DFT results

r2SCAN+rVV10 run on AlCl3 on H-terminated Ge(111), all top-layer Ge dangling bonds capped by H, associative (non-dissociative) adsorption at 0.80 nm⁻² finished: shortest bond from adsorbate Al to surface H = 1.79 Å, largest change in Al-Cl bond length on adsorption = 0.032 Å
ωB97M-V/C-PCM//B3LYP-D4 run on Si–O bond cleavage in SiH2(OSiH3)–OSiH3 (HSQ cluster model) by H2O in aqueous solution, pure water, 3 explicit water molecules added, via the associative pathway (remark: this method missed its lab check) finished: Gibbs energy barrier at 25 °C (largest rise from the reactants or any minimum reached first) = 83.5 kJ/mol, log10 of the Eyring rate per bond in s⁻¹ (25 °C, in pure water) = -1.8
RPBE ΔSCF on r2SCAN+rVV10 geometries run on bare Ir(111) surface, surface Ir atom (bonded to 9 Ir, and to Cl and Al of the adsorbate; 0.1 Å above the adsorbate-free surface's top heavy atom) beside the adsorbed product of the step AlCl3 → AlCl2* + Cl*, adsorbed at an areal density of 0.98/nm² (remark: its lab check passed, but had no case like this; the product may have lower forms) finished: core-level Ir 4f7/2 binding energy (from the Fermi level, calibrated to one measured line) = 60.51 eV, core-level Ir 4f7/2 binding-energy shift (relative to the substrate's own line) = -0.30 eV
ωB97M-V without VV10//ωB97X-D3(BJ) run on gaseous BrO2, name: bromine dioxide (remark: not checked against measurements) finished: mean static electronic polarizability = 5.04 Å³
HSE06+rVV10 on r2SCAN+rVV10 geometries run on one Mn atom on free-standing monolayer 1H-WS2 with two neighbouring empty S columns (remark: the same calculation in r2SCAN+rVV10 missed its lab check) finished: binding energy (at its deepest site, against the free atom, positive if bound) = 2.89 eV, energy relative to the free atom (at the transition state for passing through) = 0.54 eV, energy relative to an adatom on the pristine sheet (at its deepest site) = -2.56 eV, energy relative to an adatom on the pristine sheet (at the transition state for passing through) = 0.87 eV
r2SCAN+rVV10 run on pristine Mo(110), reaction [C2H5O]* + Mo(NtBu)2(NMe2)2 → NMe2* + [C2H5O]Mo(NtBu)2(NMe2) (Mo(NtBu)2(NMe2)2 = bis(tert-butylimido)bis(dimethylamido)molybdenum) at a full inhibitor layer of ethanol (bound by EtOH → C2H5O* + ½ H2; 5.9 per nm²), less one molecule per cell,, supercell area of 1.54 nm² (remark: an unconfirmed saddle; the reference layer relaxed to a lower form) finished: reacting Mo-O distance at the transition state (shorter of two) = 2.03 Å, reacting Mo-O distance at the transition state (longer of two) = 2.90 Å, reacting Mo-N distance at the transition state (shorter of two) = 2.24 Å, reacting Mo-N distance at the transition state (longer of two) = 2.88 Å
ωB97M-V//r2SCAN+rVV10 run on Si0.5Ge0.5(100) 2×1 with a single H bonded to each dimer atom, etch step (*Ge)2(*SiH)GeH + H2O(g) → (*Ge)(*SiH)GeH(OH) + *GeH (H2O breaking the Ge-Ge back bond), cell area 1.22 nm² (remark: not checked against measurements; one random arrangement of the alloy) finished: adsorption energy before reaction (negative if bound) = -0.25 eV, reaction energy (from the separated reactants to the product) = 0.72 eV
r2SCAN on PBEsol geometries run on ZrN (#225), random distribution of Cl on the N sublattice, c = 2.9/100 per lattice site, or 6% relative to N sites only finished: density of states at the Fermi level = 0.33 states/(eV atom)
HISS run on m-HfO2, gold interstitial defect, spin magnetic moments of 1 and 0 μB in charge states +2 and +1, respectively (remark: one charge is never the lowest (negative U); this method missed its lab check) finished: transition level above valence band (+2/+1) = 2.74 eV, transition level below conduction band (+2/+1) = 3.83 eV
r2SCAN + T-matrix run on c-BN, tungsten replacing boron, zero net charge, N↑ − N↓ = 1 (remark: not checked against measurements; leaves out scattering by the defect's spin or reorientation; the force constants are rough) finished: resonant phonon-scattering frequency = 2.8 THz
PBEsol on r2SCAN+rVV10 geometries run on boron–scandium pair on the aluminum sublattice at the 180-degree (10-10) domain wall in wurtzite-type AlN, inversion boundary IDB* with zigzag structure, defect charge state 0, located at (0.333, 0.667, 0) and (-0.667, -0.333, 0) of the paraelectric parent cell, periodic wall area 93 Å² per defect, wall moved without bending (remark: not checked against measurements) finished: highest overall climb for the wall to pass the defect (easier direction) = 3.053 eV, highest overall climb for the wall to pass the defect (harder direction) = 3.053 eV, barrier for the same area of wall without the defect = 2.868 eV
r2SCAN + a Boltzmann size-effect model run on L12 MgAg3 (#221), monocrystalline with (001) top facet, current flow in the plane of that facet and normal to [100], zero surface specularity (remark: not checked against measurements; its bulk resistivity comes from a calculation that missed its lab check) finished: thin-film resistivity at 295 K (5 nm thick) = 8.19 μΩ cm, thin-film resistivity at 295 K (10 nm thick) = 5.97 μΩ cm, thin-film resistivity at 295 K (20 nm thick) = 4.63 μΩ cm
ωB97M-V/SMD//B3LYP-D4 with no outer waters run on aqueous conversion of [Co(C2H4NO2)2(H2O)2] (octahedral, quartet, ligand bound by 2 amine N and 2 carboxyl O) to [Co(C2H4NO2)2(H2O)3] (octahedral, quartet, ligand bound by 2 amine N and 1 carboxyl O), balanced by liquid water; ligand, in any protonation state: glycinate (remark: not checked against measurements) finished: standard Gibbs energy change at 25 °C = 28.5 kJ/mol
r2SCAN run on NiAl (Pm-3m), (211) surface, 16.3 Å slab, relaxed in the 1×1 cell, cut between atomic planes 1.17 Å apart, with Ni and Al outermost on both sides finished: work function = 4.46 eV [experimental value: NiAl (CsCl structure (B2), Pm-3m): work function = 4.81 eV ((110) face, photoemission low-energy cutoff)]
optB88-vdW//rev-vdW-DF2 run on Ru(tmm)(CO)3 adsorbed on Ru(0001) precovered with 3.8 NH per nm², 1.59 nm² cell, tmm: trimethylenemethane (remark: the same calculation in rev-vdW-DF2 missed its lab check on clean surfaces; an adsorbed state may be short-lived) finished: adsorption energy (negative if bound) = -2.68 eV, change in adsorption energy from the clean surface (positive if weaker) = 0.54 eV
r2SCAN run on CaF2 (Fm-3m), interstitial Ta (remark: this charge state isn't settled) finished: distance from the Ta atom to its nearest neighbour, F (charge +5) = 1.99 Å, distance from the Ta atom to its nearest neighbour, F (charge +4) = 2.04 Å, distance from the Ta atom to its nearest neighbour, F (charge +3) = 2.16 Å, distance from the Ta atom to its nearest neighbour, F (charge +2) = 2.22 Å, distance from the Ta atom to its nearest neighbour, F (charge +1) = 2.28 Å, distance from the Ta atom to its nearest neighbour, F (charge 0) = 2.10 Å